DFT results

crystal, symmetry, system, measured, method, remark, result
HgW4O12, Im-3m, -, -, DFT-r2SCAN, -, theoretical density 8.30 g cm⁻³; atomization energy per atom 5.95 eV per atom; DOS at the Fermi level 0.295 per eV per atom
FeIr2B, P63/mmc, (20-21) face, -, DFT-r2SCAN, -, surface energy γ 2.2 J m-2
Al2B5, Pmmm, no spin, -, DFT-r2SCAN, -, mean atomic volume 9 A^3/atom
Lu2NiO4, P21, -, -, r²SCAN+U, -, theoretical density 9.60 g cm⁻³; E_compound − E_competing phases 86 meV/atom
CsCl-type SrO, -, -, "SrO (Fm-3m): cohesive energy = 5.2 eV per atom (atomization enthalpy at 298 K, from measured heats, thermochemical cycle), formation enthalpy = -592 kJ/mol (298 K, Kubaschewski thermochemical tables)", the RPA on formation and cohesion (on r²SCAN's orbitals), -, E_coh (RPA) 4.64 eV per atom; energy of formation from the elements within the RPA -2.65 eV per atom
MoSi3, I4/mmm, -, -, DFT-r2SCAN, -, theoretical density 5.19 g cm⁻³; E_compound − E_competing phases 298 meV/atom; atomization energy per atom 4.96 eV per atom; DOS at the Fermi level 0.32 per eV per atom
ScGaN2, Pmn21, -, -, DFT-r2SCAN, -, E_form -1.4 eV per atom
Co2NbMoS6, P1, -, -, r²SCAN+rVV10, the magnetic order is undecided, site magnetic moment (max.) 1.98 Bohr magnetons; magnetisation μ_0M 0.00 T; abs(P(E_F)) 0.00 %
SbC2N2F5, Cmcm, (111) face, -, r²SCAN+rVV10, -, surface energy γ 0.1 J m-2
Ti5Mn4, I4/mmm, -, -, DFT-PBEsol, -, E_form -0.2 eV per atom
CoRuWTe6, P21, -, -, r²SCAN+rVV10, -, mean atomic volume 24 A^3/atom
rock salt MgSe, Fm-3m, -, "formation enthalpy = -1.52 eV/atom (powder, tabulated experimental enthalpy); MgSe (phase not stated): cohesive energy = 662 kJ/mol (heats of formation)", the RPA on formation and cohesion (on r²SCAN's orbitals), -, E_coh (RPA) 3.40 eV per atom; energy of formation from the elements within the RPA -1.53 eV per atom
Ca5Bi6NiO12Cl6, Pm, -, -, DFT-r2SCAN, -, E_form -2.0 eV per atom
AlO(NO3), Pca21, -, -, r²SCAN+rVV10, -, E_form -1.5 eV per atom
La2ZrO5, R-3m, -, -, DFT-r2SCAN, -, theoretical density 6.71 g cm⁻³; E_compound − E_competing phases 303 meV/atom; atomization energy per atom 6.93 eV per atom
VWSn2, P-3m1, -, -, DFT-r2SCAN, the magnetic order is undecided, site magnetic moment (max.) 1.47 Bohr magnetons; magnetisation μ_0M 0.01 T; abs(P(E_F)) 9 %
ZrMnRu4Ga4, P4/mmm, -, -, DFT-r2SCAN, -, magnetization M 0.0 μB per atom
Mn2Rh2C, P4/mmm, -, -, DFT-r2SCAN, -, E_form -0.2 eV per atom
HfTcSb, F-43m, -, -, DFT-r2SCAN, -, G 30 GPa; Young's modulus E 83 GPa
Ni3PdP2, P-62m, -, -, DFT-r2SCAN, -, magnetization M 0.0 μB per atom
Ti2CO2, Pmn21, -, -, "PET-MAD, harmonic, on a structure that the potential relaxed and DFT didn't", -, "wavenumber of the lowest-lying q = 0 optical phonon computed with an ML potential (negative for an unstable mode) -125 1/cm; ω_max(Γ) (MLIP, no LO-TO splitting) 850 1/cm; lowest phonon frequency at cell-doubling wavevectors from a machine-learning potential (negative if imaginary) -125 1/cm; most negative phonon frequency (MLIP, 0 if no imaginary modes) -125 1/cm; highest phonon wavenumber calculated with a machine-learning force field 850 1/cm"
TiMn, Pm-3m, -, -, DFT-r2SCAN, -, theoretical density 6.14 g cm⁻³; E_compound − E_competing phases -21 meV/atom; atomization energy per atom 4.08 eV per atom; DOS at the Fermi level 0.87 per eV per atom
Cu4WSe5, I4/mmm, -, -, r²SCAN+rVV10, -, site magnetic moment (max.) 0.86 Bohr magnetons; magnetisation μ_0M 0.00 T; abs(P(E_F)) 0.00 %; energy advantage of parallel spin alignment over the best alternative arrangement -74 meV per magnetic atom
VPt2Sb3, R-3c, -, -, r²SCAN+rVV10, -, mean atomic volume 21 A^3/atom